Compound & Space group & System & experimental value & Functional & Remark & Result \\
\hline
ScTa$_2$N$_3$ & P6$_3$/mmc & - & - & DFT (r2SCAN) & - & ΔE$_f$ -1.69 eV atom⁻¹ \\
sodium orthophosphate & I$\bar{4}$2m & - & - & hybrid DFT (HSE06) & - & calculated electronic band gap 5.70 eV \\
Ba3SrSc2Ta2O12 & P42/mcm & (001) surface & - & DFT (r2SCAN) & - & surface energy per unit area 1.23 J m⁻² \\
Li$_6$Pd$_5$As & P2/m & - & - & DFT (r2SCAN) & - & average volume per atom 13.7 A^3/atom \\
thallium(I) metaborate & R$\bar{3}$c & - & - & DFT (r2SCAN) & - & calculated electronic band gap 3.19 eV \\
tantalum oxide tribromide & P2$_1$/m & - & - & DFT (r2SCAN) & without LO-TO splitting & highest optical phonon frequency at Γ 427 1/cm \\
BaYAlTiO$_6$ & Cm & - & - & DFT (r2SCAN) & - & G-modulus 87 GPa; Young's modulus 219 GPa \\
LiMg$_2$SbP & Cm & - & - & rev-vdW-DF2 & - & crystal density 3.00 g cm⁻³; E$_{hull}$ (compound itself excluded from the hull) 79 meV atom⁻¹; N(E$_F$) 0.10 per eV per atom \\
Mg$_3$N & R$\bar{3}$c & - & - & DFT-PBEsol & - & bulk modulus 45 GPa \\
Zn$_3$Si$_2$P$_4$Te & C2 & - & - & r2SCANh & - & electronic contribution to the dielectric constant 9.09; frequency of the lowest Γ-point optical mode 67 1/cm; highest optical phonon frequency for q → 0 including the nonanalytic term 504 1/cm \\
rubidium disilicate & P$\bar{4}$3m & - & - & DFT (r2SCAN) & - & average volume per atom 18.2 A^3/atom \\
Li$_2$Ca$_8$O$_9$ & R$\bar{3}$m & - & - & r2SCAN, from the elastic constants & - & v$_L$ (polycrystal) 8.24 km/s; polycrystalline transverse sound velocity 4.98 km/s; Debye characteristic temperature from elastic data 698 K \\
CsCuO & Cmcm & temperature: 300 & - & Boltzmann equation in r2SCAN+U & - & average lattice thermal conductivity at 300 K (r2SCAN+U) 1.40 W/m·K; r2SCAN+U BTE phonon thermal conductivity κ$_{ph}$ in the direction of poorest heat conduction at 300 K 0.80 W/m·K; r2SCAN+U Boltzmann-transport phonon thermal conductivity anisotropy factor (highest/lowest direction) at T = 300 K 2.86; average phonon linewidth-to-frequency ratio at 300 K from the Boltzmann transport equation with r2SCAN+U 5.60 %; coherence fraction κ$_C$/κ$_L$ at 300 K (r2SCAN+U, BTE) 8.00 % \\
Cs$_2$Pd$_3$PtSe$_6$ & R$\bar{3}$m & - & - & DFT (r2SCAN) & - & crystal density 6.06 g cm⁻³; E$_{hull}$ (compound itself excluded from the hull) -3 meV atom⁻¹; E$_{coh}$ 3.64 eV atom⁻¹ \\
NaGeB$_3$ & R$\bar{3}$m & - & - & DFT (r2SCAN) & - & calculated direct gap E$_g$^dir 3.13 eV \\
Cu3Au3Ta2Te8 & R3m & - & - & DFT (r2SCAN) & - & G-modulus 19 GPa; Young's modulus 48 GPa \\
SiP & R-3c & carriers: electrons & - & hybrid DFT (HSE06) & or more & effective mass m* of electrons along the axis of largest mass from the HSE06 hybrid functional 50 m_0 \\
nitrosyl hexafluorophosphate & R3 & - & - & r2SCAN+rVV10 & - & calculated direct gap E$_g$^dir 2.95 eV \\
Gd2Sn2O7 & Fd-3m & temperature: 300 & - & DFT (r2SCAN) & without scattering by spins & maximum directional lattice thermal conductivity at 300 K from the Boltzmann transport equation with r2SCAN 4.44 W/m·K; direction-averaged phonon thermal conductivity of the isotopically pure crystal at 300 K from the Boltzmann transport equation with r2SCAN 4.46 W/m·K; r2SCAN phonon thermal conductivity in the a direction at 300 K from Boltzmann transport theory 4.44 W/m·K; b-axis lattice thermal conductivity at 300 K from the Boltzmann transport equation with r2SCAN 4.44 W/m·K; lattice thermal conductivity along the c axis at 300 K (BTE, r2SCAN) 4.44 W/m·K \\
Ba2PtTiO6 & Fm-3m & (100) surface & - & DFT (r2SCAN) & may be polar & surface energy per unit area 1.29 J m⁻² \\
BeB2O4 & Pc & - & - & DD-r2SCANH & - & DD-r²SCANH E$_g$(min. direct) − E$_g$(fundamental) 0.11 eV \\
pyrite-type SnO2 & Pa-3 & - & bulk modulus = 246 GPa (powder, multi-anvil X-ray diffraction) & DFT (r2SCAN) & - & bulk modulus 229 GPa \\
La$_8$Ga$_2$Ti$_2$O$_{19}$ & Pm & - & - & hybrid DFT (HSE06) & - & ΔE$_f$ -3.27 eV atom⁻¹ \\
ordered Hg$_{0.25}$Cd$_{0.75}$Se & P$\bar{4}$3m & - & - & r2SCAN+rVV10 & - & crystal density 6.21 g cm⁻³; E$_{hull}$ (compound itself excluded from the hull) 9 meV atom⁻¹; E$_{coh}$ 2.54 eV atom⁻¹ \\